Computed values

BEEF-vdW run on HoMnO3 (holmium manganite) (space group P6_3cm, No. 185) finished: shear modulus of a randomly oriented polycrystal = 70.5 GPa, Young's modulus (isotropic average) = 182 GPa, Poisson coefficient ν in the isotropic approximation = 0.294, elastic constant C11 = 205 GPa, elastic constant C12 = 96.0 GPa, elastic constant C13 = 115 GPa
optB86b-vdW run on β-disodium disulfide finished: volume per atom = 21.9 Å³ per atom; vs measured: Na2S2 (R-3m): volume 26.23 Å³/atom (diffraction)